compound, symmetry, system, theory, remark, result, expt.
Ti2Se, P63/mmc, -, DFT (LDA), -, density of states within about 0.2 eV of the Fermi energy 0.579 states/eV per atom, -
RbAlSi, #187, -, DFT (PBEsol), -, second-order elastic constant C13 4.55 GPa; second-order elastic constant C33 46.10 GPa; second-order elastic constant C44 12.19 GPa; VRH Poisson's ratio 0.224; longitudinal sound speed in the polycrystalline material 4.925 km/s; aggregate shear-wave velocity VS 2.938 km/s, -
Al3N2P, I-4m2, -, hybrid DFT (HSE06), -, computed VBM–CBM gap 0.9 eV, -
TiAg2, #129, -, HISS, -, computed VBM–CBM gap 0.0 eV, -
SnPbSi2O8, #10, -, DFT (LDA), -, ΔHf -2.2 eV per atom, -
NbSn3S8, #164, pressure: 2 GPa, r2SCAN+D3(BJ), -, frequency of the lowest Γ-point optical mode (negative values denote imaginary frequencies) -65.11 cm⁻¹, -
In2Ga2P3As, Fmm2, -, MACE-MPA-0 (machine-learned potential), -, V/N 24 Å³/atom, -
VCuN, #129, pressure: 12 GPa, DFT (PBEsol), -, density of states within about 0.2 eV of the Fermi energy 0.506 states/eV per atom, -
rock-salt BaO, Fm-3m, -1.2% biaxial strain in the (001) plane, DFT (LDA), -, V/N 20 Å³/atom, -
LaY3Fe4C4, I4mm, -, MACE-MPA-0 (machine-learned potential), without LO-TO splitting, highest optical phonon frequency at Γ 431 cm⁻¹, -
PbZnSSe, #186, pressure: 1 GPa, DFT (LDA), without LO-TO splitting, highest optical phonon frequency at Γ 292 cm⁻¹, -
Y4C2SbP, #187, with the lattice vectors of Sc4C2SbP, r2SCAN+rVV10, -, density of states within about 0.2 eV of the Fermi energy 0.301 states/eV per atom, -
Ta3Nb2, #166, with the lattice vectors of Ta3Mo2, PET-OMat-S (machine-learned potential), -, frequency of the lowest Γ-point optical mode (negative values denote imaginary frequencies) 114.2 cm⁻¹, -
MnPtAg, #107, -, OFR2, -, magnetic moment per atom 1.4 μB per atom, -
Ga3Al3N2As4, #156, with the lattice vectors of In3Al3N2As4, DFT (PBEsol), without LO-TO splitting, highest optical phonon frequency at Γ 632 cm⁻¹, -
CdAl2, #225, -, HSE12+SOC, -, bulk modulus B0 58 GPa, -
Hf5S3Se5Te2, #156, -, rVV10, -, ΔHf -1.3 eV per atom, -
Al4BP5, #160, -, GFN1-xTB (tight binding), -, V/N 20 Å³/atom, -
Mg2SSe, #115, uniaxial [001] strain of +2.4%, DFT (r2SCAN), -, ⟨ε⊥⟩ -0.955 %, -
RbLiTe, #129, -, DFT (PBEsol), -, bulk modulus B0 20 GPa, -
aluminium oxide, #160, +3% biaxial strain parallel to (0001), WC, -, ΔE vs. the undeformed cell 25.68 meV per atom; mean in-plane stress σ∥ (positive = tensile) 14.10 GPa, -
MgLu2GeO6, R-3, -, DFT (PBEsol), -, mh* (harmonic average over directions) 1.972 mₑ; Voigt–Reuss–Hill shear modulus 73.38 GPa; Young's modulus (Voigt–Reuss–Hill average) 184.5 GPa; second-order elastic constant C11 289.9 GPa; second-order elastic constant C12 120.0 GPa, -
Mg2Zn3Al, #166, -0.8% biaxial strain parallel to (0001), N12, -, density of states within about 0.2 eV of the Fermi energy 0.323 states/eV per atom; ΔE vs. the undeformed cell 1.023 meV per atom; mean in-plane stress σ∥ (positive = tensile) -0.901 GPa, -
NiCu4, I4/m, -1.2% biaxial strain in the (001) plane, hybrid DFT (HSE06), -, density of states within about 0.2 eV of the Fermi energy 0.291 states/eV per atom; ΔE vs. the undeformed cell 1.631 meV per atom; mean in-plane stress σ∥ (positive = tensile) -1.980 GPa, -
Ta3Ir2NiZnAl2, #38, -, MACE-MPA-0 (machine-learned potential), -, bulk modulus B0 203 GPa, -
gallium monoxide, #71, -, revTPSS, -, V/N 14 Å³/atom, -
TaNbSn, #107, -, DFT (r2SCAN), -, V/N 19 Å³/atom, -
Sr2SH2, #139, -, DFT (r2SCAN), -, frequency of the lowest Γ-point optical mode (negative values denote imaginary frequencies) 95.88 cm⁻¹; average high-frequency dielectric constant 4.265; zero-frequency electronic refractive index (directional average) 2.065; double refraction (ne − no) 0.018, -
Sc2RhZn3, #166, -, DFT (LDA), -, ΔHf -0.6 eV per atom, -
Ca4Bi6O13, Amm2, -, DD-r2SCANH, -, computed min. direct gap 3.667 eV, "band gap = 2.82 eV (powder, diffuse reflectance)"
TiTa2Al2, P4/mbm, -, AM05, -, density of states within about 0.2 eV of the Fermi energy 0.671 states/eV per atom, -
ZnSbI, Cmcm, -, HSE06+D3(BJ), -, computed VBM–CBM gap 1.2 eV, -